## monoclinic TiGe3Te8 (space group P2, monoclinic)
r2SCAN results
volume: 30 Å³/atom

## cubic Zr3ZnC (space group Pm-3m, cubic)
HSE03 results
volume: 18 Å³/atom

## orthorhombic Ru2AuAl3 (space group Cmmm, orthorhombic)
r2SCAN results
volume: 14 Å³/atom

## Rh2PtCoAl4 (space group R-3m)
PBEsol results
volume: 13 Å³/atom

## Li2MgHgSb2 (space group P-4m2)
r2SCAN results
volume: 25 Å³/atom

## tetragonal KRb3Ag4Se4 (space group I4mm, tetragonal)
HSE06 results
volume: 28 Å³/atom

## YCoC (space group P42/mmc)
BEEF-vdW results
remark: doubtful
volume: 15 Å³/atom

## rhombohedral RbBrF6 (space group R-3m, rhombohedral), (10-10)-plane biaxial strain: -1.5%
WC results
volume: 16 Å³/atom

## triclinic Ga4Se2TeS3 (space group P1, triclinic)
PBEsol results
volume: 24 Å³/atom

## monoclinic AgAlGeSe2S2 (space group C2, monoclinic)
SCAN0 results
volume: 23 Å³/atom

## tetragonal PdAuZn (space group I4mm, tetragonal), (001)-plane biaxial strain: +0.75%
PBEsol results
volume: 15 Å³/atom

## Ta2AlC MAX phase (space group P63/mmc), -2.4% biaxial strain in the (10-10) plane
PET-OMAD-S (machine-learned potential) results
volume: 14 Å³/atom

## tetragonal ordered FeSn0.5Ge0.5 (space group P4/mmm, tetragonal)
LDA results
volume: 13 Å³/atom

## cubic TiIrCdAl (space group F-43m, cubic)
PET-MAD-S 1.6 (machine-learned potential) results
volume: 16 Å³/atom

## Hf6MoWCo4 (space group I4/mmm)
BEEF-vdW results
volume: 17 Å³/atom

## tetragonal ZrIn3 (space group I4/mmm, tetragonal)
HSE06 results
volume: 22 Å³/atom

## B2 ScIr
LDA results
volume: 16 Å³/atom
experiment: volume 16.48 Å³/atom (diffraction)

## Pb4Sn2SeTe5 (space group P3m1)
r2SCAN results
volume: 33 Å³/atom

## tetragonal Ti2AgCu (space group P4mm, tetragonal)
HSE06 results
volume: 16 Å³/atom

## Be2Hg2ZnS5 (space group I-4m2), -2.4% uniaxial strain along [110]
PET-MAD-S 1.6 (machine-learned potential) results
volume: 19 Å³/atom

## monoclinic As2OSe2 (space group C2/m, monoclinic)
HSE06+D3(BJ) results
volume: 20 Å³/atom

## orthorhombic Sc4Fe3RuIn4 (space group Imm2, orthorhombic)
r2SCAN results
remark: doubtful: the cell isn't fully relaxed
volume: 18 Å³/atom

## ZrGeO4 (space group Cmmm)
r2SCAN results
volume: 11 Å³/atom
experiment: ZrGeO4 (I41/a): volume 10.41 Å³/atom (diffraction)

## tetragonal SrRh2As2 (space group I4/mmm, tetragonal)
HSE06 results
volume: 20 Å³/atom

## trigonal Sr2CdI6 (space group P-31m, trigonal), at 4.5 GPa
r²SCAN+D3(BJ) results
volume: 35 Å³/atom

## tetragonal KAuTe2 (space group P4/mbm, tetragonal)
HSE06 results
volume: 35 Å³/atom

## tetragonal Hf2Ge (space group I4/mcm, tetragonal), -1% [110] uniaxial strain
PBEsol results
volume: 19 Å³/atom

## rhombohedral BSiPN4 (space group R3, rhombohedral)
r2SCAN results
volume: 12 Å³/atom

## C54 RuAl2, (100)-plane biaxial strain: +0.5%
MACE-MPA-0 (machine-learned potential) results
volume: 14 Å³/atom

## α-O (space group C2/m, monoclinic)
HSE06+D3 results
volume: 19 Å³/atom

## rhombohedral Sc2N (space group R-3m, rhombohedral)
rVV10 results
volume: 16 Å³/atom

## orthorhombic InAuSb2 (space group Pmm2, orthorhombic)
HSE12s+SOC results
volume: 25 Å³/atom